Calculated properties

Compound; Space group; System; Functional; Result; observed
ordered Mg0.5Zn0.5Se; R3m; (11-20) face, thickness t = 6.1 Å; RPBE; electron affinity 3.42 eV; -
rock-salt GeSe; Fm-3m; -; LDA; highest zone-centre vibration of the computed cell 116.1 cm⁻¹; -
SiO2; P21; (100) face, thickness t = 13.1 Å; RPBE; ionization energy 6.35 eV; SiO2 (amorphous): ionisation energy 9.4 eV
TiS2; P-3m1; sheet, 4 layers; LDA; work function 6.08 eV; -
ordered W0.5Mo0.5O3; Amm2; -; HSE06; calculated band gap 1.14 eV; -
ordered AlP0.25As0.5Sb0.25; R3m; -; HSEsol; calculated band gap 1.03 eV; -
C40 NbSi2; P6422; (0001) face, thickness t = 11.0 Å; r²SCAN; work function 4.06 eV; NbSi2 (P6222): work function 4.2 eV
cubic Ag2O; -; -; PET-MAD-S 1.6 (machine-learned potential); volume 18.0 Å³/atom; volume 17.98 Å³/atom (diffraction)